With GW (G₀W₀@PBE), we obtain for SrTe<sub>2</sub> (space group I4/mcm, No. 140) a calculated smallest direct gap of 2.181 eV. Calculations on a freestanding sheet of SnS<sub>2</sub> (tin disulfide) with HSE06 yield a calculated smallest direct gap of 2.759 eV. Calculations on cubic BaZrO3 (space group Pm-3m) with HSE06@PBE yield a calculated smallest direct gap of 5.266 eV. Experimentally, it has a smallest direct gap of 4.89 eV (cubic perovskite, UV-visible transmittance). With GW (G₀W₀@PBE), we obtain for CaMg2Sb2 (space group P-3m1) a calculated smallest direct gap of 2.007 eV. Calculations on GeSi<sub>2</sub>O<sub>6</sub> (space group C222, No. 21) with HSE06@PBE yield a calculated smallest direct gap of 6.605 eV. Calculations on ordered Hg<sub>0.25</sub>Zn<sub>0.75</sub>S (space group Pm, No. 6) (at p = 4.5 GPa) with PBE0@PBE yield a calculated smallest direct gap of 3.152 eV. With HSE06@PBE, we obtain for K<sub>2</sub>Te<sub>3</sub> (potassium tritelluride) (space group Pnma, No. 62) a calculated smallest direct gap of 1.512 eV. Calculations on vacancy-ordered double perovskite rubidium hexachlorostannate with r2SCAN0 yield a calculated smallest direct gap of 4.840 eV. Measurements on it find an optical gap of 4.42 eV (powder, diffuse reflectance). With PBE0, we obtain for ordered Mg<sub>0.75</sub>Zn<sub>0.25</sub>O (space group P3m1, No. 156) (biaxially strained by +3% in the (11-20) plane) a calculated smallest direct gap of 4.387 eV. With HSE03, we obtain for Mg<sub>4</sub>As<sub>2</sub>Se (space group P-6m2, No. 187) a calculated smallest direct gap of 1.215 eV. Calculations on K<sub>5</sub>AuAs<sub>2</sub> (space group P6<sub>3</sub>/mmc, No. 194) with HSE06@PBE yield a calculated smallest direct gap of 1.065 eV. With PBEsol, we obtain for Ba<sub>2</sub>InSbSe<sub>5</sub> (space group Cmc2<sub>1</sub>, No. 36) (under uniaxial strain of +0.75% in the [001] direction) a calculated smallest direct gap of 1.200 eV. With LDA, we obtain for BiAlO3 (space group R3m) (-2.4% biaxial strain in the (0001) plane) a calculated smallest direct gap of 2.850 eV. With HSE06, we obtain for ordered Mg<sub>0.5</sub>Zn<sub>0.5</sub>O (space group Cmmm, No. 65) (starting from Cmmm polymorph 1) a calculated smallest direct gap of 3.652 eV. In experiments on Mg0.5Zn0.5O (alloy, P63mc), the band gap is 4.5 eV (film). Calculations on a freestanding sheet of SnSSe with PBE yield a calculated smallest direct gap of 1.347 eV. With PBE0@PBE, we obtain for ordered Sn<sub>0.5</sub>Ge<sub>0.5</sub>S<sub>2</sub> (space group I-4, No. 82) (uniaxially strained by +2.4% along [100], zero transverse strain) a calculated smallest direct gap of 3.807 eV.